{"compound": "Sc2Ni2Si(100) slab", "space_group": "Immm", "system": "3.9 Å film", "method": "r2SCAN+rVV10", "work function Φ [eV]": 3.8}
{"compound": "MgHf2Ni2", "system": "film with its surfaces parallel to the (100) planes, about 7 Å thick (on the ordered crystal's own axes), with Ti for the outermost Hf", "method": "DFT-HSE06", "calculated VBM–CBM gap [eV]": 0.0}
{"compound": "In5PAs2Sb2(100) slab", "space_group": "I-4m2", "system": "8.8 Å film", "method": "DFT (LDA)", "electron affinity [eV]": 4.1}
{"compound": "PdAuAgIn", "space_group": "P42/mmc", "system": "neutral gold-on-indium antisite (Au_{In}), 32-atom cell, from the pure elements", "method": "BEEF-vdW", "remark": "doubtful: it includes the strain energy of another functional's geometry", "E_f [eV]": 0.2}
{"compound": "Ga4Al2PAs5", "space_group": "Pm", "method": "DFT-r2SCAN", "a [Å]": 5.627, "unit-cell parameter b [Å]": 3.987, "c-axis lattice parameter [Å]": 11.96}
{"compound": "MAX-phase Mo2GaC", "system": "substitutional hafnium impurity at the molybdenum site (Hf_{Mo}), 1 in 16", "method": "PET-MAD-S 1.6 (machine-learned potential)", "energy of substitution [eV]": -1.9}
{"compound": "Nb4W5Mo(101) slab", "space_group": "P4/mmm", "system": "12.5 Å film", "method": "DFT-r2SCAN", "γ_surf [J m-2]": 3.6}
{"compound": "In3Al2P4As(100) slab", "space_group": "Imm2", "system": "8.1 Å film", "method": "r2SCAN+SOC", "remark": "doubtful: it includes the strain energy of another functional's geometry", "γ_surf [J m-2]": 0.8}
{"compound": "Al2MnWO8", "space_group": "Cmmm", "system": "substitutional magnesium impurity at the aluminum site (Mg_{Al}), 1 in 4", "method": "DFT-r2SCAN", "a [Å]": 6.229, "unit-cell parameter b [Å]": 6.499, "c-axis lattice parameter [Å]": 5.803, "average nearest-neighbor distance at the 6-coordinate dopant site [Å]": 2.027, "relative change in volume per atom [%]": 1.953}
{"compound": "Sr2MgSb2", "space_group": "Cmc21", "method": "DFT-PBEsol", "formation enthalpy [eV atom⁻¹]": -0.9}
{"compound": "MnIr2Al3", "space_group": "P4/mmm", "system": "substitutional lead impurity at the aluminum site (Pb_{Al}) (8-fold site), 1 in 12", "method": "DFT-r2SCAN", "a [Å]": 2.921, "c-axis lattice parameter [Å]": 9.900, "average nearest-neighbor distance at the 8-coordinate dopant site [Å]": 2.718, "relative change in volume per atom [%]": 4.037}
{"compound": "trigonal potassium hexahydridosilicate", "lab value": "K2SiH6 (Fm-3m): highest zone-centre phonon 1739 cm⁻¹ (powder, Raman)", "method": "PET-OMAD-S (machine-learned potential)", "remark": "without LO-TO splitting", "ω_max(Γ) [cm-1]": 1746}
{"compound": "Mg3Y3Cu2Ga", "space_group": "P-62m", "system": "Zn substituting for Mg, 1 in 9", "method": "DFT-HSE06", "DOS within ~0.4 eV of E_F [states/eV per atom]": 0.530}
{"compound": "PbClBr(110) slab", "space_group": "Pnma", "system": "5.9 Å film", "method": "BLYP", "calculated smallest direct gap [eV]": 3.461}
{"compound": "TaSi3C4", "space_group": "Amm2", "system": "neutral lithium interstitial (Li_{i}), 32-atom cell, from the pure elements", "method": "DFT-HSE06", "remark": "doubtful: it includes the strain energy of another functional's geometry", "E_f [eV]": 1.0}
{"compound": "CaRuP(100) slab", "space_group": "P4/nmm", "system": "12.1 Å film", "method": "MS-PBEl", "remark": "doubtful: it includes the strain energy of another functional's geometry", "γ_surf [J m-2]": 1.2}
{"compound": "YZrN2(110) slab", "space_group": "P4/mmm", "system": "9.4 Å film", "method": "DFT-r2SCAN", "calculated VBM–CBM gap [eV]": 0.0}
{"compound": "AgBS2", "system": "film with its surfaces parallel to the (001) planes, about 9 Å thick (on the ordered crystal's own axes)", "method": "HSE12", "calculated smallest direct gap [eV]": 3.137}
{"compound": "HfTiGe", "space_group": "P4/nmm", "system": "neutral titanium-on-hafnium antisite (Ti_{Hf}), 24-atom cell", "method": "DFT-PBEsol", "DOS within ~0.4 eV of E_F [states/eV per atom]": 0.785}
{"compound": "Ti3VAl2C2", "space_group": "P-3m1", "system": "substitutional tantalum impurity at the titanium site (Ta_{Ti}) (site 3 of 3), 16.7% Ta", "method": "DFT-r2SCAN", "DOS within ~0.4 eV of E_F [states/eV per atom]": 0.410}
{"compound": "WMoS3Se", "system": "2D sheet", "method": "DFT-HSE06", "remark": "doubtful", "IP [eV]": 5.8}
{"compound": "Co2AgSb4", "space_group": "C2/m", "method": "DFT (LDA)", "calculated VBM–CBM gap [eV]": 0.0}
{"compound": "Sr10Si10O", "space_group": "C2/m", "system": "substitutional calcium impurity at the strontium site (Ca_{Sr}) (14-fold site), 1 in 20", "method": "DFT-r2SCAN", "energy of substitution [eV]": -0.5}
{"compound": "BaAuSn3", "space_group": "I4mm", "system": "Pd substituting for Au, 1 in 5", "method": "DFT (LDA)", "remark": "doubtful: it includes the strain energy of another functional's geometry", "energy of substitution [eV]": -0.7}
{"compound": "Sr2ScSbO6", "space_group": "I4/m", "method": "DFT-r2SCAN", "a [Å]": 5.662, "c-axis lattice parameter [Å]": 8.126}
{"compound": "LaTlI", "space_group": "P-3m1", "system": "2D sheet, 1 layer", "method": "EV93", "IP [eV]": 3.8}
{"compound": "FrKCl2", "space_group": "R-3m", "method": "PBEsol+SOC", "calculated VBM–CBM gap [eV]": 4.4}
{"compound": "TeS", "space_group": "C2", "method": "r2SCAN+D3(BJ)-ATM+SOC", "remark": "doubtful: the cell and its end members may not have kept one structure", "enthalpy of mixing ΔH_mix with respect to pure P3221 sulfur and P3221 tellurium [meV/atom]": 26.22}
{"compound": "NbNiSn", "space_group": "F-43m", "method": "mBEEF", "DOS within ~0.2 eV of E_F [states/eV per atom]": 1.141, "Fermi velocity averaged over the Fermi surface [10⁵ m/s]": 2.412}
{"compound": "delafossite PdCoO2", "system": "substitutional silicon impurity at the oxygen site (Si_{O}), 1 in 14", "method": "DFT-HSE06", "energy of substitution [eV]": 5.4}
{"compound": "CoNiAuCuN", "space_group": "Pmmm", "method": "LAK", "magnetization M [μB per atom]": 0.4}
{"compound": "tungsten diarsenide (WAs2)", "space_group": "C2/m", "system": "substitutional yttrium impurity at the tungsten site (Y_{W}), 1 in 12", "method": "DFT-r2SCAN", "DOS within ~0.4 eV of E_F [states/eV per atom]": 0.376}